* monoclinic C3 N6 Sc2 (space group C2/m): hybrid DFT (HSE06) theoretical largest gap near E_F 2.901 eV, theoretical energy gap between occupied and unoccupied states 2.901 eV
* hexagonal F27 S1 Sr8 Zn6 (space group P-6): hybrid DFT (HSE06) theoretical largest gap near E_F 3.695 eV, theoretical energy gap between occupied and unoccupied states 2.485 eV, maximum spin magnetic moment on a single atom 0.617 μ_B
* rhombohedral Cr3 Fe1 Mn2 O8 (space group R-3m), point defect Fe_{Cr}^0, 28-atom supercell: r²SCANh theoretical largest gap near E_F 1.623 eV, theoretical energy gap between occupied and unoccupied states 1.623 eV, net spin magnetic moment per cell 10 μ_B, maximum spin magnetic moment on a single atom 4.136 μ_B
* monoclinic arsenic(III) telluride: LDA+U+SOC theoretical largest gap near E_F 0.320 eV, theoretical energy gap between occupied and unoccupied states 0.320 eV; vs experiment: band gap 1.0 eV (monoclinic, 0 K)
* orthorhombic Cd3 Mg1 Se2 Te2 (space group Cmm2), point defect Au_{Cd} (site 1 of 2), 1/12 substitution: DFT-LDA theoretical largest gap near E_F 0.302 eV, theoretical energy gap between occupied and unoccupied states 0.000 eV
* RbMnCl2Br (space group I4/mcm), neutral Br-on-Mn antisite, 40-atom cell: DFT-LDA theoretical largest gap near E_F 0.852 eV
* orthorhombic Ag2 Co1 F7 Sc1 (space group Imma), point defect Ca_{Sc}, 1/4 substitution: DFT (PBEsol) (remark: not the ground state; doubtful: the cell isn't fully relaxed) theoretical largest gap near E_F 0.531 eV, theoretical energy gap between occupied and unoccupied states 0.000 eV
* Cd2SSe (space group Pmm2), neutral Cd vacancy (next to 4 Se), 24-atom cell: M06-SX (remark: doubtful: the moment doesn't fit the electron count, so bands are partly filled on this k-mesh) theoretical largest gap near E_F 1.044 eV, theoretical energy gap between occupied and unoccupied states 0.000 eV, net spin magnetic moment per cell 0.992 μ_B, maximum spin magnetic moment on a single atom 0.248 μ_B
* trigonal Cd5 S7 Se1 Zn3 (space group P3m1): M08-HX theoretical largest gap near E_F 4.015 eV, theoretical energy gap between occupied and unoccupied states 4.015 eV
* alpha-PbO2-type SnO2 (space group Pbcn), Ti substituting for Sn, 1 in 8: DD-RSH-CAM theoretical largest gap near E_F 5.043 eV, theoretical energy gap between occupied and unoccupied states 5.043 eV; vs experiment: SnO2 (Pbcn): band gap 3.74 eV (film, optical transmission)
* Al2SiO5 (space group Pnnm): DD-r²SCANH theoretical largest gap near E_F 9.135 eV, theoretical energy gap between occupied and unoccupied states 9.135 eV; vs experiment: band gap 9.2 eV (andalusite, 300 K, normal-incidence specular reflectance)
* V2OF4 (space group P-1), Sn substituting for V, 1 in 8: hybrid DFT (HSE06) theoretical largest gap near E_F 2.397 eV, theoretical energy gap between occupied and unoccupied states 2.397 eV, net spin magnetic moment per cell 13 μ_B, maximum spin magnetic moment on a single atom 1.648 μ_B
* monoclinic Nb1 O4 V1 (space group P2/c): r²SCAN+rVV10 (remark: doubtful) theoretical largest gap near E_F 1.765 eV
* tetragonal In1 N8 Sc4 Y3 (space group P-4m2), point defect v_{N}^0 (site 4 of 4), 32-atom supercell: hybrid DFT (HSE06) theoretical largest gap near E_F 0.709 eV, theoretical energy gap between occupied and unoccupied states 0.000 eV
* double perovskite Sr2AlTaO6 (space group Fm-3m), Ca substituting for Sr, 1 in 8: GW (G0W0 from r²SCAN) theoretical largest gap near E_F 5.684 eV, theoretical energy gap between occupied and unoccupied states 5.684 eV
* Se2 Te1, free-standing 2D crystal: hybrid DFT (HSE06) theoretical largest gap near E_F 2.139 eV, theoretical energy gap between occupied and unoccupied states 2.139 eV
* trigonal Cd3 S1 Se5 Zn3 (space group P3m1): hybrid DFT (HSE06) theoretical largest gap near E_F 1.671 eV, theoretical energy gap between occupied and unoccupied states 1.671 eV
* hexagonal B1 O3 Sb1 Sr3 (space group P63/mmc), point defect Se_{Sb}, 1/6 substitution: hybrid DFT (HSE06) theoretical largest gap near E_F 2.512 eV, net spin magnetic moment per cell 1 μ_B, maximum spin magnetic moment on a single atom 0.022 μ_B
* RbH4VO2F4 (space group C2/c): hybrid DFT (HSE06) (remark: doubtful) theoretical largest gap near E_F 3.733 eV
* monoclinic Cd2 Hg1 S3 (space group Cm), point defect v_{Hg}^0 (site 2 of 2), 36-atom supercell: DFT (r2SCAN) theoretical largest gap near E_F 1.198 eV, theoretical energy gap between occupied and unoccupied states 0.000 eV
* monoclinic Al1 As6 B3 Ga2 (space group Cm), point defect v_{B}^0 (site 3 of 3), 48-atom supercell: hybrid DFT (HSE06) theoretical largest gap near E_F 0.804 eV, theoretical energy gap between occupied and unoccupied states 0.000 eV
* triclinic S2 Se7 Te1 Zn10 (space group P1), well-separated dopants: DD-RSH-CAM+SOC theoretical largest gap near E_F 2.604 eV, theoretical energy gap between occupied and unoccupied states 2.604 eV
* PtS (space group P42/mmc): hybrid DFT (HSE06) theoretical largest gap near E_F 1.690 eV, theoretical energy gap between occupied and unoccupied states 1.690 eV; vs experiment: band gap 1.4 eV (powder, diffuse reflectance)
* chalcopyrite silver indium ditelluride, point defect Au_{In}, 1/8 substitution: hybrid DFT (HSE06) theoretical largest gap near E_F 0.712 eV, theoretical energy gap between occupied and unoccupied states 0.000 eV; vs experiment: undoped AgInTe2 (chalcopyrite, I-42d): band gap 0.96 eV